DFT results

| crystal | space group | theory | result | measured |
|---|---|---|---|---|
| La2Mg4NiCu | Amm2 | r2SCAN meta-GGA | Drude plasma energy 3.0 eV; r.m.s. band velocity at the Fermi level 0.40 ×10⁶ m/s; spin-summed Fermi-level DOS 0.48 per eV per atom; dimensionless electron–phonon coupling (EPC) strength λ 0.33; transport e-ph coupling strength (λtr) 0.34; median phonon energy weighted by α_tr²F(ω)/ω 10 meV | - |
| tetragonal LaMg4Ga3 | P4/mmm, #123 | r2SCAN meta-GGA | Drude plasma energy 4.4 eV; r.m.s. band velocity at the Fermi level 0.73 ×10⁶ m/s; logarithmic average phonon frequency ω_log 15 meV; Allen–Dynes root-mean-square phonon frequency ω2 20 meV; λ⟨(ħω)²⟩ 99 meV²; phonon energy at which the cumulative electron-phonon coupling λ(ω) reaches half its total 13 meV | - |
| orthorhombic LaRhGe2 | Cmcm, #63 | r2SCAN meta-GGA | Drude plasma energy 4.6 eV; r.m.s. band velocity at the Fermi level 0.62 ×10⁶ m/s; logarithmic average phonon frequency ω_log 12 meV; Allen–Dynes root-mean-square phonon frequency ω2 15 meV; λ⟨(ħω)²⟩ 130 meV²; phonon energy at which the cumulative electron-phonon coupling λ(ω) reaches half its total 12 meV | - |
| hexagonal Zr6PtSb2 | P-62m, #189 | PBEsol + SOC | plasma frequency along the a axis 1.9 eV; ħω_p,c 4.9 eV | - |
| CaZnSi | P63/mmc | r2SCAN meta-GGA | plasma frequency along the a axis 1.6 eV; ħω_p,c 1.2 eV | - |
| HfMoP | P-62m | PBEsol + SOC | Drude plasma energy 2.4 eV; r.m.s. band velocity at the Fermi level 0.30 ×10⁶ m/s; logarithmic average phonon frequency ω_log 21 meV; Allen–Dynes root-mean-square phonon frequency ω2 26 meV; λ⟨(ħω)²⟩ 170 meV²; phonon energy at which the cumulative electron-phonon coupling λ(ω) reaches half its total 22 meV | - |
| Ti3GeN2 | P63/mmc | r2SCAN meta-GGA | plasma frequency along the a axis 3.7 eV; ħω_p,c 3.5 eV | - |
| orthorhombic LaMg2Pd | Cmcm, #63 | r2SCAN meta-GGA | Drude plasma energy 3.2 eV; r.m.s. band velocity at the Fermi level 0.40 ×10⁶ m/s; spin-summed Fermi-level DOS 0.57 per eV per atom; dimensionless electron–phonon coupling (EPC) strength λ 0.40; transport e-ph coupling strength (λtr) 0.42; median phonon energy weighted by α_tr²F(ω)/ω 9.7 meV | - |
| Hf5Si3 | P63/mcm | r2SCAN meta-GGA | plasma frequency along the a axis 2.6 eV; ħω_p,c 3.7 eV | - |
| tetragonal PrNi2B2C | I4/mmm, #139 | r2SCAN meta-GGA | Drude plasma energy 4.7 eV; r.m.s. band velocity at the Fermi level 0.52 ×10⁶ m/s; spin-summed Fermi-level DOS 0.36 per eV per atom; dimensionless electron–phonon coupling (EPC) strength λ 0.35; transport e-ph coupling strength (λtr) 0.38; median phonon energy weighted by α_tr²F(ω)/ω 21 meV | - |
| L12 LaTl3 | Pm-3m, #221 | r2SCAN meta-GGA | Drude plasma energy 5.7 eV; r.m.s. band velocity at the Fermi level 0.80 ×10⁶ m/s; logarithmic average phonon frequency ω_log 7.0 meV; Allen–Dynes root-mean-square phonon frequency ω2 8.3 meV; λ⟨(ħω)²⟩ 41 meV²; phonon energy at which the cumulative electron-phonon coupling λ(ω) reaches half its total 6.9 meV | - |
| tetragonal MgTiRh | P4/nmm, #129 | r2SCAN meta-GGA | Drude plasma energy 3.3 eV; r.m.s. band velocity at the Fermi level 0.36 ×10⁶ m/s; logarithmic average phonon frequency ω_log 23 meV; Allen–Dynes root-mean-square phonon frequency ω2 26 meV; λ⟨(ħω)²⟩ 190 meV²; phonon energy at which the cumulative electron-phonon coupling λ(ω) reaches half its total 27 meV | - |
| B1 TaC | - | PBEsol + SOC | Drude plasma energy 8.3 eV; r.m.s. band velocity at the Fermi level 0.96 ×10⁶ m/s; logarithmic average phonon frequency ω_log 23 meV; Allen–Dynes root-mean-square phonon frequency ω2 39 meV; λ⟨(ħω)²⟩ 1200 meV²; phonon energy at which the cumulative electron-phonon coupling λ(ω) reaches half its total 17 meV | plasma energy 7.9 eV (fit to optical phase data) |
| hexagonal ThRhGa | P-62m, #189 | PBEsol + SOC | plasma frequency along the a axis 2.8 eV; ħω_p,c 3.8 eV | - |
| tetragonal Pt5ZnP | P4/mmm, #123 | r2SCAN meta-GGA | plasma frequency along the a axis 4.3 eV; ħω_p,c 4.5 eV | - |
| Nb3Ru4Cu | I4/mmm | r2SCAN meta-GGA | plasma frequency along the a axis 2.8 eV; ħω_p,c 2.8 eV | - |
| Y4CN | Imma | r2SCAN meta-GGA | plasma frequency along the a axis 2.5 eV; plasma frequency along the b axis 2.6 eV; ħω_p,c 2.6 eV | - |
| hexagonal LuCuIn | P-62m, #189 | r2SCAN meta-GGA | plasma frequency along the a axis 2.7 eV; ħω_p,c 6.1 eV | - |
| tetragonal La5AsTe4 | I4/mmm, #139 | PBEsol + SOC | Drude plasma energy 4.1 eV; r.m.s. band velocity at the Fermi level 0.59 ×10⁶ m/s; spin-summed Fermi-level DOS 0.59 per eV per atom; dimensionless electron–phonon coupling (EPC) strength λ 0.32; transport e-ph coupling strength (λtr) 0.37; median phonon energy weighted by α_tr²F(ω)/ω 11 meV | - |
| tetragonal Ca2SnGe2 | P4/mbm, #127 | PBEsol + SOC | Drude plasma energy 4.1 eV; r.m.s. band velocity at the Fermi level 0.63 ×10⁶ m/s; spin-summed Fermi-level DOS 0.39 per eV per atom; dimensionless electron–phonon coupling (EPC) strength λ 0.49; transport e-ph coupling strength (λtr) 0.50; median phonon energy weighted by α_tr²F(ω)/ω 13 meV | - |
| hexagonal Ti3Mo3Ge2Si | P-62m, #189 | r2SCAN meta-GGA | plasma frequency along the a axis 2.4 eV; ħω_p,c 4.1 eV | - |
| orthorhombic SrMg2Pt | Cmcm, #63 | PBEsol + SOC | plasma frequency along the a axis 3.5 eV; plasma frequency along the b axis 3.0 eV; ħω_p,c 4.5 eV | - |
| orthorhombic LaSn | Cmcm, #63 | r2SCAN meta-GGA | plasma frequency along the a axis 1.5 eV; plasma frequency along the b axis 2.4 eV; ħω_p,c 4.1 eV | - |
| ThTc2 | P63/mmc | PBEsol + SOC | plasma frequency along the a axis 4.0 eV; ħω_p,c 2.1 eV | - |
| cubic Rh2As | Fm-3m, #225 | r2SCAN meta-GGA | Drude plasma energy 6.3 eV; r.m.s. band velocity at the Fermi level 0.83 ×10⁶ m/s; spin-summed Fermi-level DOS 0.34 per eV per atom; dimensionless electron–phonon coupling (EPC) strength λ 0.16; transport e-ph coupling strength (λtr) 0.16; median phonon energy weighted by α_tr²F(ω)/ω 17 meV | - |
| HfCuSiAs | P4/nmm | PBEsol + SOC | Drude plasma energy 3.4 eV; r.m.s. band velocity at the Fermi level 0.64 ×10⁶ m/s; spin-summed Fermi-level DOS 0.16 per eV per atom; dimensionless electron–phonon coupling (EPC) strength λ 0.19; transport e-ph coupling strength (λtr) 0.19; median phonon energy weighted by α_tr²F(ω)/ω 26 meV | - |
| hexagonal Os | P63/mmc, #194 | r2SCAN meta-GGA | Drude plasma energy 8.6 eV; r.m.s. band velocity at the Fermi level 0.83 ×10⁶ m/s; spin-summed Fermi-level DOS 0.57 per eV per atom; dimensionless electron–phonon coupling (EPC) strength λ 0.44; transport e-ph coupling strength (λtr) 0.49; median phonon energy weighted by α_tr²F(ω)/ω 20 meV | electron–phonon coupling constant 0.39 (by McMillan's formula, from Tc and Debye temperature, mu* = 0.13) |
| Sc5Rh4Si10 | P4/mbm | DFT (PBEsol) | Drude plasma energy 3.0 eV; r.m.s. band velocity at the Fermi level 0.36 ×10⁶ m/s; spin-summed Fermi-level DOS 0.41 per eV per atom; dimensionless electron–phonon coupling (EPC) strength λ 0.79; transport e-ph coupling strength (λtr) 0.84; median phonon energy weighted by α_tr²F(ω)/ω 15 meV | - |
| MnP-type ZrTe | Pnma, #62 | r2SCAN meta-GGA | Drude plasma energy 2.0 eV; r.m.s. band velocity at the Fermi level 0.31 ×10⁶ m/s; logarithmic average phonon frequency ω_log 14 meV; Allen–Dynes root-mean-square phonon frequency ω2 17 meV; λ⟨(ħω)²⟩ 82 meV²; phonon energy at which the cumulative electron-phonon coupling λ(ω) reaches half its total 15 meV | - |
| orthorhombic Zr4SiN2 | Cmcm, #63 | r2SCAN meta-GGA | plasma frequency along the a axis 3.5 eV; plasma frequency along the b axis 2.1 eV; ħω_p,c 2.8 eV | - |
| Hf2TlC MAX phase | - | PBEsol + SOC | Drude plasma energy 3.9 eV; r.m.s. band velocity at the Fermi level 0.66 ×10⁶ m/s; spin-summed Fermi-level DOS 0.23 per eV per atom; dimensionless electron–phonon coupling (EPC) strength λ 0.15; transport e-ph coupling strength (λtr) 0.17; median phonon energy weighted by α_tr²F(ω)/ω 16 meV | - |
| tetragonal YMg2ZrAu4 | P4/mmm, #123 | PBEsol + SOC | plasma frequency along the a axis 4.9 eV; ħω_p,c 4.9 eV | - |